1. LuLi3O3 in P21/c: HSEsol net moment 0.00 μB/atom
2. UCaSr2O6 in C2/m: DFT (r2SCAN) net moment 0.00 μB/atom
3. RaLiSF in P4/nmm: hybrid DFT (HSE06) net moment 0.00 μB/atom
4. triuranium silicide in Fm-3m: DFT-PBE net moment 0.00 μB/atom
5. Ni2Re3V in P-62m: DFT (r2SCAN) net moment 0.00 μB/atom
6. monofluorosilane in Cmc21: DFT (r2SCAN) net moment 0.00 μB/atom
7. Pt2Te3 in R-3c: optB86b-vdW net moment 0.00 μB/atom
8. MnMoBr6 in R3: r2SCAN+U+rVV10 net moment 0.88 μB/atom
9. FeCsF4 in P4/nmm: r2SCAN+U net moment 0.00 μB/atom
10. NbBa2AgO6 in I4/m: r2SCAN+rVV10 net moment 0.00 μB/atom
11. Be3Cu4Ni5 in P4/mmm: DFT (r2SCAN) net moment 0.00 μB/atom
12. WCr in Pm-3m: DFT-PBE net moment 0.00 μB/atom
13. Sn4Pt4K3 in I-43m: DFT-PBE net moment 0.00 μB/atom
14. InTlSi2Se6 in I4/mcm: r2SCAN+rVV10 net moment 0.00 μB/atom
15. tetragonal SnRhMn2 in I-4m2: r2SCAN+rVV10 net moment 0.00 μB/atom; vs observed: saturation moment per atom 0.4925 μB (inverse tetragonal Heusler, 1.8 K, SQUID magnetometry)
16. AlMg2LiSe4 in Pmn21: r2SCANh net moment 0.00 μB/atom
17. strontium chromate(VI) in P6222: r2SCAN+U net moment 0.00 μB/atom
18. TiScSiP in Cmcm: DFT (r2SCAN) (remark: the magnetic order is undecided) net moment 0.04 μB/atom
19. CrGa2S2Cl2 in Cm: DFT (r2SCAN) net moment 0.00 μB/atom
20. BaLi4Na in F-43m: DFT (r2SCAN) net moment 0.07 μB/atom
21. NbCsI3 in P63/mmc: DFT-PBE net moment 0.00 μB/atom
22. KTiPSe5 in C2/m: r2SCAN+rVV10 net moment 0.00 μB/atom
23. Y4NiGa12 in Im-3m: DFT-PBE net moment 0.00 μB/atom
24. RuMgScH6 in F-43m: DFT (r2SCAN) net moment 0.00 μB/atom